Calculated properties

At the ensemble Monte Carlo (on r2SCAN's valleys corrected by HSE06) level, MgCd2Se2S (Cmc21) shows an electron v_avg from x = 0 to 50 nm under an applied field of 100 kV/cm of 2.33 10⁷ cm/s and a drift velocity of electrons in an electric field of 100 kV/cm of 1.33 10⁷ cm/s.

At the r2SCAN meta-GGA level, In2 Li5 Mg1 (P4₂/mcm) shows a calculated density of 3.17 g/cm^3, a crystal binding energy relative to isolated atoms of 2.09 eV/atom and a N(EF) of 0.324 per eV per atom.

According to r2SCAN, quasi-harmonic to first order, ordered Hf₀.₁₂₅Zr₀.₈₇₅ (Immm) has an average linear CTE at 300 K (r2SCAN) of 6.7 10⁻⁶/K, a mean linear CTE (300–1000 K, r2SCAN) of 6.9 10⁻⁶/K, an average Grüneisen parameter at 300 K (r2SCAN) of 1.07 and a constant-volume thermal pressure coefficient at 300 K from the r2SCAN functional of 1.90 MPa/K.

At the r2SCAN meta-GGA level, Au1 Na2 (I4/mcm) shows a calculated band gap of 0.00 eV.

According to Boltzmann equation in r2SCAN+rVV10, Cd2 P3 Sb1 Sn2 (C2) has a ratio of coherence conductivity κc to total lattice thermal conductivity κL at 300 K (BTE with the r2SCAN functional) of 0.55 %, a κph anisotropy ratio (max/min, 300 K, r2SCAN-BTE) of 1.21, a lowest directional κL at 300 K (r2SCAN, phonon BTE) of 7.62 W/(m K), a mean ratio of phonon line width to phonon frequency at 300 K (DFT-BTE, r2SCAN) of 0.83 % and an isotropically averaged lattice contribution to the thermal conductivity at 300 K (vdW-corrected r2SCAN) of 8.4 W/(m K).

According to Boltzmann equation in r2SCAN, ZnInGaO4 (R3m) has a ratio of coherence conductivity κc to total lattice thermal conductivity κL at 300 K (BTE with the r2SCAN functional) of 0.99 %, a κph anisotropy ratio (max/min, 300 K, r2SCAN-BTE) of 1.51, a lowest directional κL at 300 K (r2SCAN, phonon BTE) of 16.74 W/(m K), a mean ratio of phonon line width to phonon frequency at 300 K (DFT-BTE, r2SCAN) of 1.37 % and an average κL at 300 K (BTE, r2SCAN) of 22.46 W/(m K).

At the r2SCANh level, B1 P1 Si2 (I4̄2d) shows a net magnetic moment μ of 0.00 μ_B/atom.

According to r2SCAN meta-GGA, a (221) slab of In1 Ir1 (Pm3̄m) has an E_vac − EF of 4.69 eV.

According to r2SCAN meta-GGA, Li3 Lu1 P2 (P3̄m1) has an elastic shear modulus of 60 GPa and a Young's modulus of 138 GPa.

In the lab, AlN (F-43m) shows a band gap of 5.34 eV (zinc blende, indirect). According to DD-r2SCANH, aluminum nitride (AlN) (F4̄3m) has a calculated band gap of 5.60 eV.

According to HSE06 hybrid DFT, Bi3 In5 O12 (Ia3̄d) has a calculated band gap of 3.63 eV.

According to r2SCAN meta-GGA, a (010) slab of lutetium(III) telluride (Lu₂Te₃) (Fddd) has an E_vac − E_VBM of 5.25 eV.

According to Boltzmann equation in r2SCAN, Ca4 Ge1 N4 (P2₁/c) has a ratio of coherence conductivity κc to total lattice thermal conductivity κL at 300 K (BTE with the r2SCAN functional) of 15.20 %, a lattice thermal conductivity anisotropy κ_max/κ_min at 300 K (r2SCAN) of 1.3, a lattice thermal conductivity along the least conductive direction at 300 K (r2SCAN) of 3.37 W/(m K), a mode-averaged phonon linewidth normalized by frequency at 300 K with the r2SCAN meta-GGA of 1.9 % and an average κL at 300 K (BTE, r2SCAN) of 3.71 W/(m K).

At the r2SCAN meta-GGA level, the (10-1) surface of Pb2OSe (P21/m) shows a surface energy γ of 0.14 J/m².

According to r2SCAN+rVV10, a (120) slab of O7 Se1 Te2 (Pmn2₁) has a surface energy γ of 0.44 J/m².

At the r2SCAN+rVV10 level, monoclinic zirconium molybdate (C2/c) shows an elastic shear modulus of 48 GPa and a Young's modulus of 125 GPa.

At the HSE06 hybrid DFT level, lithium aluminum telluride (LiAlTe₂) (I4̄2d) shows a high-frequency dielectric constant of 5.52, a lowest optical phonon frequency at Γ of 54 cm-1 and a highest Γ-point phonon frequency including LO–TO splitting of 355 cm-1.

According to r2SCAN+U, Cr1 O6 Pd1 Sb1 (P4₂nm) has a Λ50 (r2SCAN+U phonon BTE, 300 K) of 77.1 nm, a relative weight of four-phonon processes in the scattering of heat-conducting phonons at 300 K (r2SCAN+U Boltzmann transport) of 12.0 % and an enhancement of lattice thermal conductivity by isotopic purification at 300 K (r2SCAN+U) of 2.1 %.

According to r2SCANh, Pb5Zr3Ti2O15 (Cm) has a calculated Eg (direct) of 3.84 eV, a calculated fundamental gap including spin–orbit effects of 3.62 eV, a calculated density of 7.95 g/cm^3 and an energy relative to the most stable decomposition products of 36 meV/atom.

At the r2SCAN+U+rVV10 level, orthoferrite TmFeO₃ (remark: 4f moments left out) shows a net magnetic moment μ of 0.00 μ_B/atom.

Experiment gives RuSb (Pnma) a volume of 18.15 Å³/atom (diffraction). At the DFT (PBEsol) level, RuSb (Pnma) shows a volume per atom of 18.1 Å³ per atom.

According to r2SCAN+rVV10, La6 N5 (P3̄m1) has a calculated density of 6.62 g/cm^3, an energy relative to the most stable decomposition products of -5 meV/atom, a crystal binding energy relative to isolated atoms of 5.95 eV/atom and a N(EF) of 0.38 per eV per atom.

At the r2SCAN meta-GGA level, Bi6 Mo1 O12 (R3̄) shows an elastic shear modulus of 28 GPa and a Young's modulus of 73 GPa.

At the r2SCAN meta-GGA level, C1 Nb2 Si1 (P6₃/mmc) shows a volume per atom of 13.9 Å³ per atom.

At the phonons at Γ and the response to a field (r2SCAN+rVV10) level, Mg2HgCdSe4 (I-42m) shows an AMSET input static dielectric constant ε0 of 10.1 and an effective energy of the polar optical phonons of 19 meV.

According to r2SCAN meta-GGA, the (10-13) surface of TiMoAs2 (P-3m1) has a surface energy γ of 1.27 J/m².

According to r2SCAN meta-GGA, SrGaH5 (Pnma) has a net magnetic moment μ of 0.00 μ_B/atom.

At the r2SCAN+rVV10 level, Nb2 Pd1 Te6 (C2/m) shows a net magnetic moment μ of 0.00 μ_B/atom.

According to r2SCAN meta-GGA, Ce1 Hf7 O16 (P1̄) has a calculated density of 9.55 g/cm^3, an energy relative to the most stable decomposition products of 33 meV/atom and a crystal binding energy relative to isolated atoms of 7.67 eV/atom.

According to HSE06 hybrid DFT, ZnH3CPO4 (R-3) has a κL along the highest-κL direction (BTE, HSE06, 300 K) of 2.35 W/(m K).

According to r2SCAN+rVV10, Cu1 P1 Se3 Tl1 (P2₁/c) has a formation enthalpy of -0.30 eV/atom.

According to r2SCAN+rVV10, a (011̄) slab of N2 W1 Y1 (P1̄) has a surface energy γ of 1.38 J/m².